| formula | symmetry | case | theory | remark | result | experiment |
|---|---|---|---|---|---|---|
| GaAlNAs | P3m1 | - | PBE+D4 | doubtful | D(E) averaged from about 0.4 eV below to about 0.4 eV above E_F 0.119 states/eV per atom | - |
| Hf4CN3 | Pm-3m | - | SCAN | - | D(E) averaged from about 0.4 eV below to about 0.4 eV above E_F 0.244 states/eV per atom; alloy formation enthalpy from the Fm-3m parent compounds HfN and HfC -51.73 meV atom⁻¹ | - |
| LaAlO3(100) surface | I4/mcm | thickness t = 5.4 Å | PBEsol+D3 | - | electron affinity χ 1.94 eV | - |
| MgZnO2 | P3m1 | - | DFT-PBEsol | - | a 3.262 Å; c lattice constant 15.40 Å | - |
| In12TeSe10S | - | nanosheet | PBE0@PBE | - | ionisation energy 6.71 eV | - |
| BiSbS3 | P2_1/m | - | HSE06@PBE | - | calculated minimum direct band gap 0.943 eV | - |
| InTe | P6_3/mmc | nanosheet, 1L nanosheet | PBE+D3(BJ) | - | electron affinity χ 3.84 eV | - |
| HfZr4Nb2N7 | C2/m | - | DFT-PBEsol | doubtful: it includes the strain energy of another functional's geometry | ΔE_f -1.74 eV atom⁻¹ | - |
| LiNbO3-type NiTiO3 | - | - | optB88-vdW | not the ground state | maximum atom-resolved spin moment 1.509 μB | NiTiO3 (R-3): ordered moment 2.25 μB (powder, for Ni, neutron diffraction) |
| Ga3As2Sb | P3m1 | Ge on the Sb site, substitution level 1/4 | DFT-PBEsol | - | energy of substitution 0.33 eV | - |
| Hf3C2N | I4/mmm | - | MACE-MPA-0 (machine-learned potential) | - | V/N 12.2 Å3/atom | - |
| W3MoSi8 | P2/m | In on the Si site (site 1 of 4), doped with 12.5% indium | DFT (r2SCAN) | - | D(E) averaged from about 0.4 eV below to about 0.4 eV above E_F 0.235 states/eV per atom | - |
| Si2GeO6 | C2 | - | HSE06@PBE | - | calculated VBM–CBM gap 6.49 eV | - |
| HfTiO4 | Pmma | - | DFT (r2SCAN) | - | V/N 12.6 Å3/atom | - |
| BiAlS3 | P3m1 | nanosheet, 2L | DFT (LDA) | - | cleavage energy 0.29 J m-2 | - |
| SnSi2 | P3m1 | (11-20) surface, 6.2 Å film, hydrogen-capped | HSE06@PBE | - | electron affinity χ 3.07 eV | - |
| K4SeTe(11-20) surface | R-3m | thickness t = 5.6 Å | PBEsol+D3(BJ) | - | calculated minimum direct band gap 1.937 eV | - |
| WSeTe | P63mc | - | r²SCAN+D3(BJ) | - | V/N 22.8 Å3/atom | - |
| CoNi2Si6 | Immm | (100) surface, 3.8 Å film | DFT (r2SCAN) | doubtful: it includes the strain energy of another functional's geometry | γ_surf 1.61 J m-2 | - |
| 1T-PtSe2 | P-3m1 | Bi on the Se site, substitution level 1/18 | SCAN | doubtful: the average over energy may be far from the value at the Fermi level itself, and can even change the other way | D(E) averaged from about 0.4 eV below to about 0.4 eV above E_F 0.200 states/eV per atom | - |
| GaAlO3(11-20) surface | R-3 | thickness t = 7.3 Å | DFT-PBEsol | - | calculated minimum direct band gap 2.343 eV | GaAlO3 (alloy, R-3c): band gap 6.45 eV (film, XPS energy-loss onset) |
| Pt3S2Se4 | C2/m | nanosheet, 1L nanosheet | r²SCAN+D3(BJ)-ATM | - | cleavage energy 0.29 J m-2 | - |
| rock-salt BaSe | Fm-3m | (110) surface, 4.7 Å film | PBE+D3 | - | ionisation energy 4.27 eV | BaSe (cubic, Fm-3m): ionisation energy 4.7 eV (298 K, photoelectric threshold) |
| Co | - | slab cut parallel to the (0001) plane, t ≈ 12 Å, outermost Co atoms replaced with Ir | DFT-PBE | - | total magnetic moment per atom 1.19 μB per atom | - |
| monoclinic HfO2(010) surface | - | thickness t = 7.7 Å | optB88-vdW | - | ionisation energy 3.85 eV | - |
| Sc2AlN3 | P-3m1 | Zn substituting for Al, 1 in 4 | DFT-PBEsol | - | energy of substitution 3.87 eV | - |
| A15 Nb3In | - | - | DFT-PBEsol | - | D(E) averaged from about 0.4 eV below to about 0.4 eV above E_F 1.299 states/eV per atom | - |
| Li2PtF6(001) surface | P4_2/mnm | thickness t = 13.7 Å | rSCAN | - | ionisation energy 7.52 eV | - |
| Na2Li2TeSe | R3m | Zn substituting for Na (next to 6 Li, 1 Se and 3 Te), 12.5% Zn | DFT-PBE | doubtful | net spin magnetization integrated over the cell 0.038 μB; maximum atom-resolved spin moment 0.018 μB | - |
| W3GeSi5(010) surface | Fmm2 | thickness t = 20.7 Å | r²SCAN+rVV10 | - | work function φ 4.34 eV | - |
| β-FeB | Pnma | (001) surface, 4.0 Å film | DFT-PBE | - | work function φ 4.73 eV | FeB (Pnma): work function 3.6 eV |
| 2H-WS2 | P63/mmc | As substituting for S, under +3% of biaxial strain in the (0001) plane, 1 in 16 | mBJ | doubtful | calculated largest gap near E_F 0.393 eV | WS2 (layered van der Waals crystal, P63/mmc): band gap 1.4 eV (300 K, ionic liquid-gated ambipolar transistor transfer curves) |